[r²SCAN] CsKAcBiTe4 [P2/m, no. 10]: volume = 42.7 A^3/atom
[r²SCAN] Ag-Ni compound Ag4Ni5 [C2/m, no. 12]: total magnetic moment per atom = 0.34 μB/atom
[rVV10] PtPdSe4 (platinum palladium selenide) [C2/m, no. 12], freestanding sheet, 2-layer-thick film: work function φ = 5.15 eV
[HSE06] SrCdH4F8 [F222, no. 22]: median optical transition energy = 18.34 eV, mixing enthalpy with respect to Fddd SrH2F4 and Fddd CdH2F4 = 2.450 meV/atom
[r²SCAN] Y-Ag compound Y3Ag8, (001)-oriented film, slab thickness ca. 11 Å, Miller indices {210} referred to the underlying cubic lattice: electronic density of states near the Fermi level (within about 0.2 eV) = 0.521 states/eV per atom
[HSEsol] YZrB4 (yttrium zirconium boride) [P6/mmm, no. 191], (11-20) surface, 9.6 Å slab: calculated E_gap = 0.00 eV
[optB88-vdW] Mg-Pd compound Mg2Pd [I41/amd, no. 141]: electronic density of states near the Fermi level (within about 0.4 eV) = 0.377 states/eV per atom
[rVV10] ZrTi2Sn2Se10 [C2/m], sheet, 1 layer: ionisation energy = 5.69 eV
[SevenNet-0 (machine-learned potential)] Y6Bi5Te (yttrium bismuth telluride) [C2/m, no. 12]: B0 = 55 GPa
[HSE06] W2Mo2Si6GeC9 [Pm], close pair: electronic density of states near the Fermi level (within about 0.4 eV) = 0.273 states/eV per atom
[HSE06+D3(BJ)] TaSnSSe3 [Pm, no. 6], freestanding sheet, 4-layer-thick film: electronic density of states near the Fermi level (within about 0.2 eV) = 0.320 states/eV per atom
[r²SCAN] Ag2CuSiS4 [I-4], Sb substituting for Si, 1 in 4: a-axis lattice constant = 5.627 angstrom, length of lattice vector c = 10.44 angstrom, average distance from the dopant site to its 4 nearest neighbors = 2.390 angstrom, lattice volume change on a per-atom basis = 2.656 %
[r²SCAN] Y7ScO12 [Pm] (remark: doubtful): direction-averaged hole mass mh (harmonic mean) = 1.496 m_e
[BEEF-vdW] Y4SeS2 [R-3m, no. 166], Br_S center, substituted fraction x = 1/8 (remark: doubtful: it includes the strain energy of another functional's geometry): substitution energy E_sub = 2.28 eV
[BEEF-vdW] Ni-Cu compound Ni5Cu7 [P3m1, no. 156], Pd_Cu center (site 1 of 7), 14.3% Pd-doped: electronic density of states near the Fermi level (within about 0.4 eV) = 0.981 states/eV per atom, spin polarisation of the electronic states near the Fermi level = -45.67 %, largest atomic spin magnetic moment = 0.676 μB
[HISS] YSc4In3N8 (yttrium scandium indium nitride) [P2/m, no. 10], neutral V_Sc center (site 2 of 2), cell size N_atoms = 32: calculated widest band gap in the vicinity of the Fermi level = 1.568 eV, calculated occupied-unoccupied gap = 0.000 eV, largest atomic spin magnetic moment = 0.617 μB
[HSE06] Cu-Sn compound Cu3Sn [P63/mmc, no. 194], (10-10) surface, 9.5 Å slab: calculated E_gap = 0.00 eV [experiment: bulk Cu3Sn (Cmcm): band gap = 0 eV (metallic, no gap)]
[SCAN+rVV10] ZrSi2O6 (001) surface [C2/c, no. 15], 10.2 Å slab (remark: doubtful: it includes the strain energy of another functional's geometry): surface energy per unit area = 1.74 J m-2
[LDA] Sr-Ca-Ag compound SrCaAg2 [P4/mmm, no. 123], (110) surface, 5.3 Å slab: electronic density of states near the Fermi level (within about 0.2 eV) = 0.595 states/eV per atom
[r²SCAN] Ti2NiP (titanium nickel phosphide) [P21/m, no. 11]: minimum nearest-neighbour distance = 2.240 angstrom
[r²SCAN+SOC] Hf3Zr5N8 [R-3m], Bi substituting for Zr (site 3 of 3), 1 in 10 (remark: doubtful: it includes the strain energy of another functional's geometry): substitution energy E_sub = 8.13 eV
[r²SCAN+rVV10] Na3Ba3SbBi2 [P31m, no. 157], Lu_Ba center, substituted fraction x = 1/9 (remark: doubtful: the moment doesn't fit the electron count, so bands are partly filled on this k-mesh): calculated widest band gap in the vicinity of the Fermi level = 0.811 eV, calculated occupied-unoccupied gap = 0.000 eV
[PET-OMat-S (machine-learned potential)] Rh-Pt-Ni compound RhPtNi2 [P4mm, no. 99]: stiffness matrix element C44 = 130.0 GPa, Voigt-Reuss-Hill Poisson ratio ν_VRH = 0.310, longitudinal wave velocity of the polycrystalline aggregate = 5.003 km/s, polycrystalline transverse sound velocity = 2.627 km/s, Debye temperature ΘD from the average sound velocity = 372.8 K
[HSE06] InGaTe3 [C2], (100) surface, 19.1 Å film (remark: doubtful: the cell's symmetry or starting geometry may have kept it from a lower structure): calculated E_gap = 1.10 eV